Simulation summary

Formula; Symmetry; Case; lab value; Functional; Remark; Result
Na2LiAu3C6; R32; -; -; r²SCAN; -; volume per atom 19 Å3/atom
Rb2ScO6Cl; Fm-3m; -; -; HSE06; -; E_form -0.8 eV/atom
SrPdTe; F-43m, No. 216; fixed CaPdTe cell; -; PBEsol; without LO-TO splitting; ω_max(Γ) 175 1/cm
Ta2CrRh9; P-3m1, No. 164; -; -; LDA; -; total magnetic moment per atom 0.1 μB per atom
MgLaSn; I4/mmm; -; -; HSE06; without LO-TO splitting; ω_max(Γ) 218 1/cm
MnTe5; P2/m, No. 10; -; -; PBEsol; -; E_form 0.0 eV/atom
CsLiTeCl6; P312, No. 149; -; -; r²SCAN; -; "a-axis length 6.654 Å; c 7.885 Å; ρ_calc 2.637 g/cm3; nearest-neighbor distance averaged over all atoms 2.665 Å; shortest Cs–neighbor distance in the first coordination shell 3.483 Å; maximum distance from Cs to its first-shell neighbors 3.483 Å"
ZrTiNbAu; P4mm, No. 99; -; -; HSE06; -; volume per atom 18 Å3/atom
LiTiNO; P-6m2; -; -; PET-MAD-S 1.6 (machine-learned potential); -; K0 169 GPa
NaBa2AgBr6; R3, No. 146; -; -; r²SCAN; -; "lowest optical phonon frequency at Γ (imaginary shown as negative) 43.80 1/cm; average high-frequency dielectric constant 3.126; directionally averaged long-wavelength refractive index 1.768; birefringence Δn (ne − no) -0.022"
Ge3Si2; Imm2, No. 44; -; -; HSE06; -; E_form 0.0 eV/atom
Li2Pb2PSb; R3m; -; -; PBEsol; without LO-TO splitting; ω_max(Γ) 261 1/cm
Gd3KNa2S6; C2/m; -; -; HSE06; without LO-TO splitting; ω_max(Γ) 272 1/cm
Cs2NaIrCl6; Fm-3m, No. 225; -; -; HSE06; -; calculated direct band gap 3.075 eV
Be2HF3; C2, No. 5; -; -; PBEsol; -; "polycrystalline longitudinal sound velocity 4.450 km/s; polycrystalline transverse sound velocity 3.002 km/s; ΘD (elastic) 426.8 K"
Sr4TeSI2; P2/m, No. 10; -; -; HSE06; -; calculated E_gap 0.0 eV
BaPt3Cu2; P6/mmm, No. 191; -; -; r²SCAN; -; "a-axis length 5.517 Å; c 4.105 Å; ρ_calc 13.04 g/cm3; nearest-neighbor distance averaged over all atoms 2.696 Å"
CaHgAsCl; R-3m; -; -; rVV10; without LO-TO splitting; ω_max(Γ) 219 1/cm
CdHg2Zn2Se5; R3m, No. 160; -; -; PET-OMAD-S (machine-learned potential); without LO-TO splitting; ω_max(Γ) 222 1/cm
scheelite-type YVO4; I4_1/a, No. 88; -; YVO4 (I41/amd): volume = 13.28 Å³/atom (diffraction); r2SCAN+D3(BJ); -; volume per atom 12 Å3/atom
Na2BaS2; P-3m1, No. 164; -; -; r²SCAN; -; average electron effective mass 0.68 m_0
MgCd2ZnSe4; P3m1, No. 156; -; -; r²SCAN; without LO-TO splitting; ω_max(Γ) 302 1/cm
epsilon-In2S3; -; -; In2S3 (beta, I41/amd): highest zone-centre phonon = 368 cm⁻¹ (300 K, Raman); WC; without LO-TO splitting; ω_max(Γ) 338 1/cm
LiRuF6; P312, No. 149; +2.4% biaxial strain in (0001), no Poisson relaxation; -; LDA; -; maximum site-projected spin moment 1.486 μ_B